DFT results

Formula	Space group	Case	Theory	Remark	Result	measured
CrBr3	-	nanosheet, strained +1.5% along both in-plane axes	MACE-MPA-0 (machine-learned potential)	-	strain energy 2.753 meV atom⁻¹; average in-plane stress (tensile positive) 0.624 N/m	-
antiperovskite CdCNi3	Pm-3m	-	r²SCAN	-	lowest zone-centre optic mode frequency (negative when imaginary) 130.4 cm^-1	-
Pt3Hf2Se10	P-3m1	-	r²SCAN	-	density of electronic states g(E) within roughly 0.4 eV on either side of the Fermi level 0.130 states/eV per atom	-
Sn2SSe3	-	nanosheet	RPBE	-	calculated band-gap energy 0.86 eV	-
Ge7Si3	R3m	under uniaxial strain of -2% in the [11-20] direction	PET-OMAD-S (machine-learned potential)	-	V/N 21.6 A^3/atom	-
SnSi3O8	Immm	-	MS2	-	m_e* 0.32 m₀	-
GaN	R-3m	-	PBE	without LO-TO splitting	top zone-centre optical mode 813 cm^-1	GaN (F-43m): highest zone-centre phonon 552 cm⁻¹
TiZr2Pb3O9	Pm	-	SevenNet-0+D3(BJ) (machine-learned potential)	without LO-TO splitting	top zone-centre optical mode 718 cm^-1	-